DFT results

Ge₆S₅ (space group C2/m) by PET-OMat-S (machine-learned potential) (remark: without LO-TO splitting) -> highest zone-center phonon frequency 247 cm⁻¹
Hf2Pt2GaBi (space group Pmm2) by PET-OMat-S (machine-learned potential) -> energy relative to the I-42d order 17.57 meV/atom
Au₂SiO₃ (space group P2₁/m) by evGW0@PBEsol -> calculated band gap 2.5 eV
Sc2PdZn (space group Fm-3m) by DFT-PBEsol (remark: doubtful: differences from other cells or methods may come from unequal k-meshes, smearings or other settings; without LO-TO splitting) -> highest zone-center phonon frequency 229 cm⁻¹
Pd4NiCuSn2 (space group Pmmm), +1.5% shear strain between [010] and [001] by DFT-r2SCAN -> mean distance to the nearest neighbour 2.693 Å, shortest distance from Ni to its first shell of neighbours 2.668 Å, longest distance from Ni to its first shell of neighbours 2.802 Å
ordered Mg₀.₅Cd₀.₂₅Hg₀.₂₅Te (space group I-4), biaxially strained by -1.5% in the (001) plane by PET-OMat-S (machine-learned potential) -> volume 35 Å³ per atom
K2CdSiTe4 (space group I-42m) by DFT-HSE06 -> volume 34 Å³ per atom
ordered Ba₀.₅Sr₀.₅Ge₂ (space group P2/m), using the BaSrSi₄ cell parameters by DFT-PBEsol -> density of states within about 0.2 eV of the Fermi level 0.120 states/eV per atom
Ti3TaAl2C2 (space group P3m1), +0.75% biaxial strain in the (10-10) plane by DFT-r2SCAN -> lattice constant c 13.90 Å, density 5.922 g/cm³, mean distance to the nearest neighbour 2.310 Å, shortest distance from Ti to its first shell of neighbours 2.101 Å, longest distance from Ti to its first shell of neighbours 2.121 Å, strain normal to the (10-10) plane -0.327 %
ordered BaMg₀.₇₅Zn₀.₂₅ (space group P4/mmm), biaxially strained by -1.2% in the (001) plane by DFT-PBEsol -> volume 37 Å³ per atom
Ge₆Se₅Te (space group C2/m), biaxially strained by -1% in the (010) plane by DFT-PBEsol -> volume 22 Å³ per atom
Sr3MgFe2O9 (space group P-3m1), -4.5% biaxial strain in the (0001) plane, other dimensions held by DFT-r2SCAN -> hole mass (harmonic mean over directions) 1.149 m_e, largest spin moment on one atom 2.375 μB, energy relative to the unstrained cell 63.62 meV/atom, mean in-plane stress, positive in tension -21.99 GPa
Tl₂TeO₂F₄ (space group I4/m) by DFT-r2SCAN -> hole mass (harmonic mean over directions) 1.325 m_e, elastic constant C11 31.31 GPa, elastic constant C12 18.66 GPa, elastic constant C13 18.97 GPa, elastic constant C33 33.97 GPa
rhombohedral vanadium(III) oxide, biaxially strained by +1% in the (11-20) plane by DFT-r2SCAN -> strain normal to the (11-20) plane -1.451 %
NaGaCr₂O₈ (space group C2/m), biaxially strained by +2.4% in the (100) plane by DFT-r2SCAN (remark: doubtful) -> hole mass (harmonic mean over directions) 2.188 m_e
Ba₃Zn₂Sn₄ (space group C2/m), biaxially strained by +2% in the (001) plane by DFT-HSE06 -> volume 34 Å³ per atom
Pb₄HgSe₂Te₃ (space group I4mm) by PET-OMat-S (machine-learned potential) (remark: without LO-TO splitting) -> highest zone-center phonon frequency 126 cm⁻¹
Ru₅NiCu₄ (space group P3m1) by HSEsol -> calculated band gap 0.0 eV
zircon (ZrSiO₄), biaxially strained by -1% in the (110) plane by SevenNet-0 (machine-learned potential) -> volume 11 Å³ per atom [experiment: unstrained ZrSiO4 (I41/amd): volume = 10.95 Å³/atom (diffraction)]
Co8Ni (space group I4/mmm) by MACE-MPA-0 (machine-learned potential) -> bulk modulus 211 GPa
Mn₃Au₄In (space group I4/mmm) by DFT-PBEsol (remark: not the ground state) -> density of states within about 0.2 eV of the Fermi level 0.511 states/eV per atom, spin polarisation near the Fermi level -36.43 %, largest spin moment on one atom 3.884 μB
TaRuCo₂ (space group P4/mmm) by DFT (LDA) -> volume 12 Å³ per atom
Ba₂BiInS₅ (space group Cmc2₁) by DFT-HSE06 -> volume 28 Å³ per atom [experiment: volume = 27.36 Å³/atom (293 K, diffraction)]
MnPd₅As (space group P4/mmm), biaxially strained by -3% in the (001) plane by DFT-PBEsol (remark: not the ground state) -> volume 15 Å³ per atom
Ni₅Pd (space group P4/mmm), NM calculation by r2SCAN+rVV10 -> density of states within about 0.2 eV of the Fermi level 2.402 states/eV per atom, energy relative to the ferromagnetic start 121.3 meV per Ni atom
Y2ScAlO6 (space group R-3) by DFT-r2SCAN -> calculated smallest direct gap 4.991 eV
Ta₃SnC (space group Cmcm) by DFT-r2SCAN -> density 13.93 g/cm³, mean distance to the nearest neighbour 2.317 Å, lattice constant a 3.253 Å, lattice constant b 11.56 Å, lattice constant c 8.542 Å, mean distance from the Sn site to its 8 nearest neighbours 2.877 Å
ordered Cd₀.₇₅Hg₀.₂₅S (space group Amm2), biaxially strained by -1.5% in the (010) plane by DFT-HSE06 -> lattice constant a 4.133 Å, lattice constant b 10.30 Å, lattice constant c 10.02 Å, density 5.184 g/cm³, mean distance to the nearest neighbour 2.508 Å, shortest distance from Hg to its first shell of neighbours 2.502 Å
rhombohedral arsenic, biaxially strained by +1.2% in the (0001) plane by DFT (LDA) -> volume 21 Å³ per atom [experiment: unstrained As (R-3m): volume = 21.52 Å³/atom (299 K, diffraction)]
Ni4Ag3 (space group I4/mmm) by EAM (force field) -> lowest optical phonon at the zone centre (negative if imaginary) 62.41 cm⁻¹
InGeP (space group P3m1), ε_biax = +1.5% in the (0001) plane, all other strains zero by PBEsol+D3(BJ) -> energy relative to the unstrained cell 5.278 meV/atom, mean in-plane stress, positive in tension 2.329 GPa
Sr₂Cu₃O₅ (space group Cmmm), biaxially strained by -1% in the (010) plane by DFT-r2SCAN -> density of states within about 0.2 eV of the Fermi level 0.306 states/eV per atom, energy relative to the unstrained cell 1.449 meV/atom, mean in-plane stress, positive in tension -1.770 GPa